SCAN+rVV10 gives WAlInO6 (space group P-31c, trigonal) (+3% biaxial strain in the (0001) plane, other dimensions held) a theoretical band gap of 2.7 eV.
HSE06 predicts that Cu$_2$Sb (space group P4/nmm) has a theoretical band gap of 0.0 eV. Experiment gives it a band gap of 0 eV (a metal, no gap).
mBEEF gives Ag$_5$MgSr (space group I$\bar{4}$m2) (uniaxial [001] strain of -0.75%) a theoretical band gap of 0.0 eV.
BEEF-vdW predicts that In$_3$ZnPTe$_2$Se$_2$ (space group P1) has a theoretical band gap of 0.7 eV.
PBEsol gives Al$_6$P$_2$AsSb$_3$ (space group P3m1) a theoretical band gap of 0.2 eV.
HSE06 gives ZnAl2O4 (space group Cmcm) a theoretical band gap of 5.5 eV.
HSE06 predicts that Ti2TaNbCu8 (space group C2/m) (+1% biaxial strain in the (010) plane) has a theoretical band gap of 0.0 eV.
DD-PBE0+SOC predicts that PbSbO$_2$I (space group P2$_1$/m) has a theoretical band gap of 3.1 eV. Experimentally, PbSbO2I (alloy, I4/mmm) has a band gap of 2.48 eV (UV/Vis diffuse reflectance).